Computed values

Task: estimate the PET-MAD-S 1.6 (machine-learned potential) result for Zr3TiN2 (Amm2).
Answer: atomic volume 15.2 A^3/atom

Q: What does DFT (LDA) give for ordered Mg$_{0.75}$Cd$_{0.125}$Zn$_{0.125}$Se (Cmmm)?
A: The atomic volume is 19.7 A^3/atom.

Task: estimate the DFT (PBE) result for SC16 GaAs (Pa$\bar{3}$).
Answer: G$_{H}$ 39.37 GPa, E$_{VRH}$ 96.73 GPa, elastic stiffness c11 109.9 GPa, elastic stiffness c12 34.16 GPa, elastic stiffness c44 40.41 GPa and isotropic Poisson ratio (VRH) 0.229
As measured, GaAs (F-43m) has a shear modulus of 46.6 GPa and a Young's modulus of 118 GPa. As measured, GaAs (sphalerite, F-43m) has a Poisson's ratio of 0.29.

Task: estimate the DFT (r2SCAN) result for LaLuIn2O6 (I-42m).
Answer: density 7.918 g/cm³, average distance from each atom to its closest neighbor 2.162 Å, lattice parameter a 5.744 Å, c lattice constant 8.131 Å and ⟨d$_{NN}$⟩ (In site, 6-fold coordination) 2.117 Å

Task: estimate the DFT (PBE) result for PtGe (F$\bar{4}$3m).
Answer: density 10.02 g/cm³, average distance from each atom to its closest neighbor 2.434 Å, lattice parameter a 5.621 Å and ⟨d$_{NN}$⟩ (Pt site, 4-fold coordination) 2.434 Å

Q: What does DFT (PBEsol) give for β-NaS (P6$_{3}$/mmc) (at 6 GPa) (remark: doubtful)?
A: The directionally averaged hole effective mass (harmonic mean) is 0.823 m0.

Q: What does DFT (PBE) give for elpasolite LaLiCs$_{2}$Br$_{6}$ (Fm$\bar{3}$m)?
A: The E$_{form}$ is -1.96 eV per atom.

Task: estimate the DFT (PBE) result for Al$_{2}$Au$_{2}$EuK (Cm).
Answer: magnetization M 1.16 μB/atom

Task: estimate the r2SCAN+D3(BJ) result for rhombohedral WS$_{2}$ (-1% [0001] uniaxial strain).
Answer: electron band mass 0.55 m0

Q: What does PET-OMat-S+D3(BJ) (machine-learned potential) give for ordered In$_{0.25}$Ga$_{0.75}$Se$_{0.625}$S$_{0.375}$ (P3m1) (-0.75% (0001) biaxial strain)?
A: The atomic volume is 24.2 A^3/atom.

Task: estimate the DFT (PBEsol) result for matlockite-type SrFCl (P4/nmm) (-1.2% (001) biaxial strain).
Answer: electron band mass 0.54 m0

Task: estimate the DFT (PBE) result for an atomically thin sheet of ordered Mg$_{0.5}$Cd$_{0.5}$Cl$_{2}$.
Answer: CBM depth below vacuum 3.83 eV